First-principles data

| Compound | Space group | System | Functional | Remark | Result | experiment |
|---|---|---|---|---|---|---|
| Rh2IrZn9 | P-1 | - | r²SCAN | - | Vzz(Ir) 10.4 ×10²¹ V/m²; Ir-site field-gradient asymmetry parameter 0.77; absolute value of eQV_zz/h at the iridium nucleus 205 MHz; highest-frequency Ir NQR line 112 MHz | - |
| ScTi2O5 | Cc | - | r²SCAN+U | - | Sc RMS displacement per axis at 0 K 0.041 Å; Ti RMS displacement per axis at 0 K 0.039 Å; O RMS displacement per axis at 0 K 0.054 Å | - |
| Cs2KAuO2 | P42/mnm, tetragonal | - | r²SCAN+rVV10 | - | Vzz(Au) -59.1 ×10²¹ V/m²; Au-site field-gradient asymmetry parameter 0.01; absolute value of eQV_zz/h at the gold nucleus 782 MHz; highest-frequency Au NQR line 391 MHz | - |
| BaAg2GeSe2S2 | C2, monoclinic | - | r²SCAN+rVV10 | - | r.m.s. amplitude of vibration of silver parallel to the a axis at 298 K 0.172 Å; square root of the b-axis mean-square displacement of Ag at 298 K 0.168 Å; 298 K rms displacement ⟨u_c²⟩^(1/2) of silver atoms 0.137 Å; r.m.s. amplitude of vibration of barium parallel to the a axis at 298 K 0.120 Å; square root of the b-axis mean-square displacement of Ba at 298 K 0.114 Å; 298 K rms displacement ⟨u_c²⟩^(1/2) of barium atoms 0.126 Å | - |
| ScAu2Zn2 | I4/mmm, tetragonal | 197Au Mössbauer spectrum | r²SCAN | - | quadrupole splitting (QS) at the Au site -3.02 mm/s; Vzz(Au) -28.5 ×10²¹ V/m²; Au-site field-gradient asymmetry parameter 0.00 | - |
| La4AuAl3 | P4/mmm | 197Au Mössbauer spectrum | r²SCAN | - | quadrupole splitting (QS) at the Au site -0.44 mm/s; Vzz(Au) -4.19 ×10²¹ V/m²; Au-site field-gradient asymmetry parameter 0.00 | - |
| Rb2RhF8 | C2/m, monoclinic | - | r²SCAN | - | magnetization 0.053 T | - |
| Zr6RuPd | I4/mmm, tetragonal | - | r²SCAN | - | number of electrons per f.u. not assigned to any atom 0.22 | - |
| bilayer with BiClTe on top of phosphorene | - | - | r²SCAN+rVV10 with HSE06 band edges | this method failed a lab check: barrier for holes | valence-band edge of the bottom layer above that of the top layer 0.510 eV | - |
| beta-Al2TiO5 | Cmcm | Co on Ti's site | HSE06 | further charges may be stable | E(3+/0) - E_VBM 0.68 eV; E_CBM - E(3+/0) 4.07 eV | - |
| Ba2Ni3O8 | C2/m, monoclinic | - | GW (G0W0@r²SCAN) | - | calculated direct gap Eg^dir 1.74 eV; renormalisation factor Z at the valence-band maximum 0.65; quasiparticle renormalization factor Z at the CBM 0.66; calculated band gap with SOC 1.55 eV; calculated minimum direct band gap with spin-orbit coupling 1.74 eV | - |
| Cs2PdBr2F4 | I4/mmm, tetragonal | - | r²SCAN+rVV10 shifted to the HSE06 gap | - | real refractive index (589 nm) 3.91 | - |
| W2FeNi6 | C2/m | - | r²SCAN+SOC | - | tungsten orbital moment m_orb for the [−0.21 0 1] spin direction 0.003 μ_B; iron orbital moment m_orb for the [−0.21 0 1] spin direction 0.062 μ_B; W orbital magnetic moment (spin quantization axis along b) 0.009 μ_B | - |
| Ca2NiIrSn2 | Ibam, orthorhombic | - | r²SCAN | - | Ni-site field-gradient asymmetry parameter 0.02 | - |
| Ce4O4Se3 | Amm2, orthorhombic | - | HSE06 | - | calculated direct gap Eg^dir 1.77 eV | optical gap = 1.7 eV (powder, diffuse reflectance) |
| Y3Au4Ge2 | C2/m | - | r²SCAN | - | Vzz(Ge) 1.72 ×10²¹ V/m²; Ge-site field-gradient asymmetry parameter 0.14; absolute value of eQV_zz/h at the germanium nucleus 8.14 MHz; highest-frequency Ge NQR line 1.35 MHz | - |